Calculations on trigonal CaZn2O3 (P3m1) with rigid-ion Morse (force field) yield a c11 of 131.6 GPa, a c12 of 86.93 GPa, a c13 of 80.54 GPa, a c33 of 230.7 GPa and a c44 of -19.87 GPa.

Calculations on FePdB2 (Imma) with MACE-MPA-0 (machine-learned potential) yield a ΔE_f of -0.07 eV/atom.

With BEEF-vdW, we obtain for V2CrSi6 (C222) a cell volume per atom of 12.4 Å³/atom.

Calculations on TlRhSe2 (R-3m) with PBEsol+DMFT yield a calculated band gap of 0.00 eV.

Calculations on TlSe-type In0.5Ga0.5Te (I4/mcm) (+3% strain along [100], no Poisson relaxation) with evGW0@r2SCAN (remark: doubtful) yield a calculated band gap of 0.55 eV.

With r2SCAN, we obtain for kyanite (Al2SiO5) ((001) biaxial strain, ε = +2%) (remark: doubtful: a label or description may not fit the structure that was computed) a directionally averaged hole effective mass (harmonic mean) of 2.752 m_e, a strain energy E_s of 8.203 meV per atom and an average in-plane normal stress (+ tensile, − compressive) of 7.286 GPa.

Calculations on tetragonal Cr4MgGa (P4/nmm) with PET-OMat-S (machine-learned potential) (remark: not the ground state; without LO-TO splitting) yield a highest-frequency Γ mode without LO–TO splitting of 321 cm^-1.

Calculations on trigonal ordered W0.75Mo0.25Mn2 (P3m1) with SCAN yield a cell volume per atom of 11.9 Å³/atom.

Calculations on CdO (Fm-3m) (+1.6% biaxial strain in the (001) plane, other dimensions held) with r2SCAN yield a DOS near E_F (about ±0.2 eV) of 0.073 states/eV per atom, a strain energy E_s of 6.182 meV per atom and an average in-plane normal stress (+ tensile, − compressive) of 4.782 GPa.

Calculations on hexagonal WSe2 (P-6m2) ([11-20], [1-100] shear strain component = +3.6%) with rev-vdW-DF2 yield a directionally averaged hole effective mass (harmonic mean) of 0.998 m_e, a strain energy E_s of 6.409 meV per atom and a shear stress of 2.679 GPa. Experiment gives WSe2 (1H monolayer, P63/mmc) a hole mass of 0.4 m_e (monolayer, doped, scanning SET compressibility).

Calculations on cubic K3SbO4 (P-43n) ((001) biaxial strain, ε = -4.5%) with PET-OMat-S (machine-learned potential) yield a strain energy E_s of 20.51 meV per atom and an average in-plane normal stress (+ tensile, − compressive) of -3.709 GPa.

Calculations on rhombohedral FeIr2Zn (R-3m) (noncollinear tetrahedral spin configuration) with HSE06 yield a magnetic moment of 0.00 Bohr magnetons per atom.

With SevenNet-l3i5 (machine-learned potential), we obtain for Eu2Pt (Fm-3m) a lowest Γ-point phonon frequency excluding acoustic modes (imaginary reported as negative) of 78.78 cm^-1.

With PBEsol, we obtain for orthorhombic Zr2TiCo2Si3 (Cmc2_1) a ΔE_f of -0.91 eV/atom.

Calculations on hexagonal Ti6Ga2P (P-62m) with WC (remark: doubtful: it includes the strain energy of another functional's geometry) yield a ΔE_f of -0.69 eV/atom.

With PBEsol, we obtain for hexagonal Mn2Mo (P6_3/mmc) a cell volume per atom of 12.0 Å³/atom.